We ran PET-OMat-S (machine-learned potential) on rhombohedral Nb4CrN5 (space group R-3m, No. 166) (remark: without LO-TO splitting) and found that its maximum zone-center phonon frequency (no LO-TO splitting) is 573 cm^-1.

When marcasite-type ruthenium diantimonide (space group Pnnm, No. 58) (biaxially strained by -1.5% in the (100) plane) is calculated with DFT (PBE) (remark: without LO-TO splitting), the maximum zone-center phonon frequency (no LO-TO splitting) is 241 cm^-1.

When a 2D sheet of GaTe (gallium telluride) (in-plane εxx = εyy = +3%) is calculated with DFT-LDA (remark: without LO-TO splitting), the maximum zone-center phonon frequency (no LO-TO splitting) is 283 cm^-1.

When a 2D sheet of InBCO is calculated with DFT-LDA (remark: without LO-TO splitting), the maximum zone-center phonon frequency (no LO-TO splitting) is 856 cm^-1.

When Ba2RuSnO6 (space group P4/mmm) is calculated with DFT (PBEsol) (remark: without LO-TO splitting), the maximum zone-center phonon frequency (no LO-TO splitting) is 723 cm^-1.

We ran DFT-LDA on trigonal LiBSe2 (space group P3m1, No. 156) (biaxially strained by -1.5% in the (0001) plane) (remark: without LO-TO splitting) and found that its maximum zone-center phonon frequency (no LO-TO splitting) is 801 cm^-1.

We ran MACE-MPA-0 (machine-learned potential) on orthorhombic SrPbTi2O6 (space group Pmm2, No. 25) (remark: without LO-TO splitting) and found that its maximum zone-center phonon frequency (no LO-TO splitting) is 744 cm^-1.

We ran DFT (PBE) on cubic PtMnSi (space group F-43m, No. 216) (remark: without LO-TO splitting) and found that its maximum zone-center phonon frequency (no LO-TO splitting) is 260 cm^-1.

We ran MACE-MPA-0 (machine-learned potential) on trigonal In5AlP4As2 (space group P3m1, No. 156) (remark: without LO-TO splitting) and found that its maximum zone-center phonon frequency (no LO-TO splitting) is 398 cm^-1.

When trigonal Sc3Ga5BAl3N12 (space group P31m, No. 157) is calculated with DFT (PBEsol) (remark: without LO-TO splitting), the maximum zone-center phonon frequency (no LO-TO splitting) is 788 cm^-1.

We ran r2SCAN meta-GGA on KCd4P3 (space group R-3m) (remark: without LO-TO splitting) and found that its maximum zone-center phonon frequency (no LO-TO splitting) is 270 cm^-1.

When wurtzite MgO (space group P63mc) (-1% biaxial strain in the (10-10) plane) is calculated with DFT (PBE) (remark: without LO-TO splitting), the maximum zone-center phonon frequency (no LO-TO splitting) is 525 cm^-1. Measurements on unstrained MgO (rocksalt, Fm-3m) find a highest zone-centre phonon of 396.5 cm⁻¹ (single crystal, 295 K, infrared reflectance).

When orthorhombic In2TeS (space group Ima2, No. 46) is calculated with MACE-MPA-0 (machine-learned potential) (remark: doubtful: it relaxed to a cell whose proportions differ from the given one's by over 8%; without LO-TO splitting), the maximum zone-center phonon frequency (no LO-TO splitting) is 283 cm^-1.

We ran DFT (PBE) on MgAl2O4 (space group R3m) (-0.5% biaxial strain in the (0001) plane) (remark: without LO-TO splitting) and found that its maximum zone-center phonon frequency (no LO-TO splitting) is 759 cm^-1. When unstrained MgAl2O4 (cubic spinel, Fd-3m) is measured, the highest zone-centre phonon is 782 cm⁻¹ (single crystal, Raman spectroscopy).

When hexagonal SiSb2O7 (space group P63/m, No. 176) is calculated with DFT (PBE) (remark: without LO-TO splitting), the maximum zone-center phonon frequency (no LO-TO splitting) is 963 cm^-1.

We ran DFT (PBEsol) on trigonal K2NaCl3 (space group P-3m1, No. 164) (biaxially strained by -1.5% in the (0001) plane) (remark: without LO-TO splitting) and found that its maximum zone-center phonon frequency (no LO-TO splitting) is 208 cm^-1.

We ran PET-OMat-S (machine-learned potential) on LaBi2O4Cl (space group P4/mmm) (+0.75% shear strain between [110] and [001]) (remark: without LO-TO splitting) and found that its maximum zone-center phonon frequency (no LO-TO splitting) is 520 cm^-1.

When Y6ScGaN8 (space group C2/m) is calculated with PET-OMat-S (machine-learned potential) (remark: without LO-TO splitting), the maximum zone-center phonon frequency (no LO-TO splitting) is 569 cm^-1.

When sinoite (disilicon dinitride oxide) (under uniaxial strain of +2% in the [100] direction, other dimensions fixed) is calculated with PET-MAD-S 1.6+D3(BJ) (machine-learned potential) (remark: without LO-TO splitting), the maximum zone-center phonon frequency (no LO-TO splitting) is 1029 cm^-1.

When ZrSnS4 (space group P2/m) (at 2 GPa) is calculated with PET-MAD-S 1.6+D3(BJ) (machine-learned potential) (remark: without LO-TO splitting), the maximum zone-center phonon frequency (no LO-TO splitting) is 349 cm^-1.

We ran PET-OMat-S (machine-learned potential) on rhombohedral Ni3SO6 (space group R3, No. 146) (remark: without LO-TO splitting) and found that its maximum zone-center phonon frequency (no LO-TO splitting) is 704 cm^-1.

We ran SevenNet-0 (machine-learned potential) on monoclinic RbNaH2O2 (space group Pm, No. 6) (biaxially strained by +3% in the (001) plane) (remark: without LO-TO splitting) and found that its maximum zone-center phonon frequency (no LO-TO splitting) is 3761 cm^-1.

When orthorhombic GeSnSe4 (space group Imma, No. 74) is calculated with MACE-MPA-0 (machine-learned potential) (remark: without LO-TO splitting), the maximum zone-center phonon frequency (no LO-TO splitting) is 195 cm^-1.

When rock-salt LaP (space group Fm-3m) (+2.4% biaxial strain in the (001) plane, other dimensions held) is calculated with DFT (PBE) (remark: without LO-TO splitting), the maximum zone-center phonon frequency (no LO-TO splitting) is 165 cm^-1.

When InGa3AlP5 (space group R3m) (+2.25% biaxial strain in the (0001) plane, other dimensions held) is calculated with DFT (PBEsol) (remark: without LO-TO splitting), the maximum zone-center phonon frequency (no LO-TO splitting) is 434 cm^-1.

We ran MACE-MPA-0 (machine-learned potential) on tetragonal PbSrNb2O6 (space group P4/mmm, No. 123) (remark: without LO-TO splitting) and found that its maximum zone-center phonon frequency (no LO-TO splitting) is 535 cm^-1.

When trigonal Se (selenium) (space group P3121, No. 152) is calculated with revPBE+D3(BJ) (remark: without LO-TO splitting), the maximum zone-center phonon frequency (no LO-TO splitting) is 204 cm^-1. Measurements on Se (P3121) find a highest zone-centre phonon of 233 cm⁻¹ (trigonal, vibrational spectroscopy).

When trigonal Ag4V2O7 (silver pyrovanadate) (space group P-3m1, No. 164) is calculated with DFT (PBE) (remark: without LO-TO splitting), the maximum zone-center phonon frequency (no LO-TO splitting) is 867 cm^-1.

When BaLu2Hf (space group P-6m2) is calculated with PET-MAD-S 1.6 (machine-learned potential) (remark: without LO-TO splitting), the maximum zone-center phonon frequency (no LO-TO splitting) is 124 cm^-1.

We ran DFT (PBE) on tetragonal Ca2BiNbO6 (space group P4/mmm, No. 123) (remark: without LO-TO splitting) and found that its maximum zone-center phonon frequency (no LO-TO splitting) is 723 cm^-1.

We ran rVV10 on SnO (space group Pmn21) (remark: without LO-TO splitting) and found that its maximum zone-center phonon frequency (no LO-TO splitting) is 464 cm^-1.

When monoclinic SnGeSiS6 (space group P2, No. 3) is calculated with SevenNet-0 (machine-learned potential) (remark: without LO-TO splitting), the maximum zone-center phonon frequency (no LO-TO splitting) is 560 cm^-1.